First-principles data

ZnSe (P42/mnm) / MACE-MPA-0+D3(BJ) (machine-learned potential) / average volume per atom 24.0 Å³ per atom; vs expt.: ZnSe (F-43m): volume 22.55 Å³/atom (diffraction)
orthorhombic SnSb (tin antimonide) (Pmma), SL with (m, n) = (3, 3) / r2SCAN / density ρ 7.036 g/cm^3 / ⟨dNN⟩ 3.088 Å / average nearest-neighbor distance around Sn (CN = 6) 3.114 Å / average nearest-neighbor distance around Sb (CN = 6) 3.126 Å; vs expt.: SnSb (B1, Fm-3m): density 6.94 g/cm³
In2AsP (P4/mmm), 3 + 3 superlattice / MACE-MPA-0 (machine-learned potential) / average volume per atom 22.3 Å³ per atom
rhombohedral BaGaNbO6Sr (R-3m), SL with (m, n) = (2, 2) / r2SCAN+rVV10 (remark: doubtful) / orientationally averaged effective hole mass (harmonic average) 1.270 m₀
orthorhombic Ge3SiTaZr (Pmm2), SL with (m, n) = (1, 1) / SCAN / DOS near EF (about ±0.4 eV) 0.463 states/eV per atom
rhombohedral ordered InTe0.5Se0.5 (R3m) / BEEF-vdW / DOS near EF (about ±0.4 eV) 0.251 states/eV per atom
CsTmO2 (R-3m) / PBEsol / net magnetic moment μ 0.50 μ_B/atom
trigonal CoNiSi2V2 (P-3m1), SL with (m, n) = (2, 2) / PET-OMat-S (machine-learned potential) / Voigt–Reuss–Hill shear modulus 73.09 GPa / isotropic Young's modulus in the Voigt–Reuss–Hill (VRH) scheme 194.0 GPa / Poisson's ratio (Voigt–Reuss–Hill average) 0.327 / longitudinal sound speed in the polycrystalline material 6.686 km/s / transverse wave speed cT in a polycrystalline solid 3.389 km/s / Debye temperature derived from elastic moduli 494.1 K
cubic ordered Pt3Al0.5Ga0.5 (Fm-3m), SL with (m, n) = (1, 1) / r2SCAN / average volume per atom 14.8 Å³ per atom
monoclinic Al2AsGa2N2P (Cm), SL with (m, n) = (2, 2) / MS1 / reflectivity at 589 nm 23.60 % / refractive index at 589 nm 2.865 / k at 589 nm 0.247 / refractive index at 193 nm 2.383 / k at 193 nm 2.329
CaPbCu4O6 (Pmm2), 1 + 1 superlattice / r2SCAN / density ρ 6.299 g/cm^3 / ⟨dNN⟩ 1.947 Å / unit-cell edge length a 4.013 Å / length of lattice vector b 10.57 Å / cell length c 3.714 Å / average nearest-neighbor distance around Ca (CN = 6) 2.400 Å
orthorhombic ordered ZrIn0.5Al0.5 (Cmmm) / r2SCAN / reflectivity at 589 nm 46.80 % / refractive index at 589 nm 3.034 / k at 589 nm 2.557 / refractive index at 193 nm 1.713 / k at 193 nm 2.559
Ti2AgAu (Pmm2), 1 + 1 superlattice / r2SCAN / net magnetic moment μ 0.61 μ_B/atom
CsBaSb (P4/nmm) / PBEsol / orientationally averaged effective hole mass (harmonic average) 0.835 m₀ / Voigt–Reuss–Hill shear modulus 5.14 GPa / isotropic Young's modulus in the Voigt–Reuss–Hill (VRH) scheme 13.59 GPa / elastic tensor component C11 22.36 GPa / elastic tensor component C12 3.58 GPa / elastic tensor component C13 10.37 GPa
tetragonal AgAs2In3Se2 (P-4m2) / r2SCAN / density ρ 5.571 g/cm^3 / ⟨dNN⟩ 2.637 Å / unit-cell edge length a 4.290 Å / cell length c 12.31 Å / average nearest-neighbor distance around As (CN = 4) 2.636 Å
tetragonal AlCoCuRu (P4mm) / r2SCAN / net magnetic moment μ 0.55 μ_B/atom
orthorhombic CoFe4Ir7 (Cmmm) / HSEsol (remark: not the ground state) / DOS near EF (about ±0.4 eV) 0.594 states/eV per atom / spin polarization near EF -4.89 % / highest spin moment of any atom 3.377 μ_B
tetragonal AuCuIn2Pt4 (P4/nmm), SL with (m, n) = (2, 2) / PBEsol / average volume per atom 15.8 Å³ per atom
tetragonal LiMg2Y (P4/mmm), SL with (m, n) = (1, 1) / MACE-MPA-0 (machine-learned potential) / Voigt–Reuss–Hill shear modulus 18.21 GPa / isotropic Young's modulus in the Voigt–Reuss–Hill (VRH) scheme 45.92 GPa / Poisson's ratio (Voigt–Reuss–Hill average) 0.261 / longitudinal sound speed in the polycrystalline material 4.776 km/s / transverse wave speed cT in a polycrystalline solid 2.717 km/s / Debye temperature derived from elastic moduli 310.4 K
monoclinic ordered ReAl0.5Ga0.5Si (P2_1/m), SL with (m, n) = (2, 2) / PET-OMAD-S (machine-learned potential) / ΔHf -0.44 eV atom⁻¹
MnCu (Pmma), 2 + 2 superlattice / PET-OMat-S (machine-learned potential) / average volume per atom 11.6 Å³ per atom
SnPbTe2 (P4/nmm), 2 + 2 superlattice / PBEsol / calculated band gap 0.21 eV
AgGa3P2Se2 (P-4m2) / HSE06 / ΔHf -0.53 eV atom⁻¹
triclinic ordered IrSnSe0.5S0.5 (P-1), SL with (m, n) = (4, 4) / evGW@r2SCAN / calculated band gap 1.13 eV